{"compound": "AgHg2AlTe4", "space_group": "I-42m", "system": "Zn substituting for Hg, 1 in 8", "method": "sX-LDA", "calculated widest gap near the Fermi level [eV]": 0.796, "calculated gap between filled and empty levels [eV]": 0.796}
{"compound": "HgZn₃S₃Te", "space_group": "Cm", "system": "Cd incorporated on the Hg sublattice, 1 in 4", "method": "HSE06 hybrid DFT", "calculated widest gap near the Fermi level [eV]": 0.934, "calculated gap between filled and empty levels [eV]": 0.934}
{"compound": "Cs₂LuAgCl₆", "space_group": "Fm-3m", "system": "neutral Cl-site vacancy, 40-atom cell", "method": "RS-DDH", "remark": "doubtful", "calculated widest gap near the Fermi level [eV]": 2.724}
{"compound": "Sr₂MgPoO₆", "space_group": "C2/m", "system": "Br incorporated on the Po sublattice, 1 in 4", "method": "HSE06 hybrid DFT", "remark": "doubtful: the cell isn't fully relaxed", "calculated widest gap near the Fermi level [eV]": 1.906, "calculated gap between filled and empty levels [eV]": 0.763, "net spin moment of the cell [μB]": 1, "largest spin moment on one atom [μB]": 0.136}
{"compound": "Be₂Si₂PAs₃", "space_group": "C2", "method": "r2SCAN+D3(BJ)-ATM", "calculated widest gap near the Fermi level [eV]": 1.226, "calculated gap between filled and empty levels [eV]": 1.226}
{"compound": "ordered In₀.₃₇₅Ga₀.₆₂₅P", "space_group": "Cm", "method": "optB88-vdW", "calculated widest gap near the Fermi level [eV]": 0.850, "calculated gap between filled and empty levels [eV]": 0.850}
{"compound": "ordered Hg₀.₅Zn₀.₅S", "space_group": "P-4m2", "method": "DFT (PBEsol)", "calculated widest gap near the Fermi level [eV]": 0.483, "calculated gap between filled and empty levels [eV]": 0.483}
{"compound": "Ag₃AsSe₄", "space_group": "Pmn2₁", "system": "W incorporated on the As sublattice, 1 in 4", "method": "r2SCAN+D3(BJ)", "calculated widest gap near the Fermi level [eV]": 0.360, "calculated gap between filled and empty levels [eV]": 0.000}
{"compound": "ordered AlP₀.₅As₀.₅", "space_group": "R3m", "system": "neutral As-on-P antisite (site 4 of 4), 48-atom cell", "method": "DFT (PBEsol)", "calculated widest gap near the Fermi level [eV]": 1.158, "calculated gap between filled and empty levels [eV]": 1.158}
{"compound": "Cu2ZnSnSe4", "space_group": "I-42m", "system": "Sc substituting for Cu, 1 in 10", "method": "HSE06 hybrid DFT", "remark": "doubtful", "calculated widest gap near the Fermi level [eV]": 0.487, "experiment": "undoped Cu2ZnSnSe4 (tetragonal, I-4): band gap = 1.0 eV"}
{"compound": "MgHg2Zn2S5", "space_group": "R3m", "method": "r2SCAN meta-GGA", "calculated widest gap near the Fermi level [eV]": 1.099, "calculated gap between filled and empty levels [eV]": 1.099}
{"compound": "β-Ge₃N₄", "system": "Mn incorporated on the Ge sublattice, 1 in 18", "method": "r2SCAN meta-GGA", "remark": "doubtful", "calculated widest gap near the Fermi level [eV]": 0.547}
{"compound": "Mg2CdZn5O8", "space_group": "P3m1", "system": "neutral Zn vacancy (site 2 of 5), 64-atom cell", "method": "HSE06 hybrid DFT", "calculated widest gap near the Fermi level [eV]": 0.665, "calculated gap between filled and empty levels [eV]": 0.475, "net spin moment of the cell [μB]": 2, "largest spin moment on one atom [μB]": 0.509}
{"compound": "Ga₂Si₂O₇", "space_group": "P2₁/c", "method": "GW (G0W0@HSE06)", "calculated widest gap near the Fermi level [eV]": 7.220, "calculated gap between filled and empty levels [eV]": 7.220}
{"compound": "keatite (SiO2)", "space_group": "P43212", "method": "DFT-LDA", "calculated widest gap near the Fermi level [eV]": 5.569, "calculated gap between filled and empty levels [eV]": 5.569, "experiment": "SiO2 (quartz, P3121): band gap = 9.0 eV (approximate)"}
{"compound": "BiGaO₃", "space_group": "P2₁/c", "method": "HSE03", "calculated widest gap near the Fermi level [eV]": 3.950, "calculated gap between filled and empty levels [eV]": 3.950}
{"compound": "Na₃Ba₃PBi₂", "space_group": "P31m", "method": "DD-PBE0", "calculated widest gap near the Fermi level [eV]": 0.896, "calculated gap between filled and empty levels [eV]": 0.896}
{"compound": "K₂NaBi", "space_group": "P6₃/mmc", "method": "HSE06 hybrid DFT", "calculated widest gap near the Fermi level [eV]": 0.443, "calculated gap between filled and empty levels [eV]": 0.443}
{"compound": "Ga₂B₃P₅", "space_group": "Imm2", "method": "HSE06 hybrid DFT", "calculated widest gap near the Fermi level [eV]": 0.866, "calculated gap between filled and empty levels [eV]": 0.866}
{"compound": "Sr₂AgCuAs₂", "space_group": "P-6m2", "method": "r2SCAN+D4", "calculated widest gap near the Fermi level [eV]": 0.253, "calculated gap between filled and empty levels [eV]": 0.253}
{"compound": "CdZnSSe", "space_group": "P-4m2", "method": "evGW0@PBEsol", "calculated widest gap near the Fermi level [eV]": 1.766, "calculated gap between filled and empty levels [eV]": 1.766, "experiment": "Cd0.5Zn0.5S0.5Se0.5 (wurtzite, P63mc): band gap = 2.45 eV (film, 300 K, optical transmission)"}
{"compound": "Cd₈S₄SeTe₃", "space_group": "P1", "system": "neutral Cd-site vacancy (site 3 of 8), 32-atom cell", "method": "HSE06 hybrid DFT", "remark": "doubtful: the moment doesn't fit the electron count, so bands are partly filled on this k-mesh", "calculated widest gap near the Fermi level [eV]": 0.717, "calculated gap between filled and empty levels [eV]": 0.000, "net spin moment of the cell [μB]": 0.513, "largest spin moment on one atom [μB]": 0.227}
{"compound": "ordered Si₀.₂₅Ge₀.₇₅C", "space_group": "Cm", "system": "neutral Ge-on-C antisite (site 2 of 4), 32-atom cell", "method": "HSE06@PBE", "calculated widest gap near the Fermi level [eV]": 1.941, "calculated gap between filled and empty levels [eV]": 1.941}
{"compound": "BaV₂F₆", "space_group": "P-31m", "system": "neutral vanadium-site vacancy, 27-atom cell", "method": "HSE12", "remark": "not the ground state; doubtful: the run may have ended in a false, metastable or unconverged electronic or spin state", "calculated widest gap near the Fermi level [eV]": 2.537, "calculated gap between filled and empty levels [eV]": 0.000}